{"compound": "Nb₃Co₈Al", "space_group": "R3m, #160", "method": "r2SCAN meta-GGA", "average volume per atom [Å³ per atom]": 12.8}
{"compound": "BaIn₃Ge", "space_group": "I4mm, #107", "method": "r2SCAN meta-GGA", "average volume per atom [Å³ per atom]": 28.7}
{"compound": "Cs2Ni2PuS4", "space_group": "C2/m", "method": "r2SCAN meta-GGA", "average volume per atom [Å³ per atom]": 25.0}
{"compound": "FrHTe", "space_group": "Amm2, #38", "method": "r2SCAN+rVV10", "average volume per atom [Å³ per atom]": 36.4}
{"compound": "La₇Co₂Ag₂", "space_group": "Cmmm, #65", "method": "r2SCAN meta-GGA", "average volume per atom [Å³ per atom]": 29.8}
{"compound": "La₂Pt₁₅Ag₂", "space_group": "R3̄m, #166", "method": "r2SCAN meta-GGA", "average volume per atom [Å³ per atom]": 17.6}
{"compound": "Cs₂LiHgBr₅", "space_group": "Cmc2₁, #36", "method": "r2SCAN+rVV10", "average volume per atom [Å³ per atom]": 35.5}
{"compound": "Ti₂RhAu", "space_group": "I4/mmm, #139", "method": "r2SCAN meta-GGA", "average volume per atom [Å³ per atom]": 15.6}
{"compound": "LaScSe₃", "space_group": "Pnma, #62", "method": "r2SCAN+rVV10", "average volume per atom [Å³ per atom]": 24.3}
{"compound": "K₄CeSm₃S₈", "space_group": "R3̄m, #166", "method": "r2SCAN+rVV10", "average volume per atom [Å³ per atom]": 27.0}
{"compound": "NaAlI₄", "space_group": "Pnma, #62", "experiment": "volume = 41.29 Å³/atom (diffraction)", "method": "r2SCAN+rVV10", "average volume per atom [Å³ per atom]": 39.6}
{"compound": "Mg₃Bi", "space_group": "I4/mmm, #139", "method": "r2SCAN meta-GGA", "average volume per atom [Å³ per atom]": 24.1}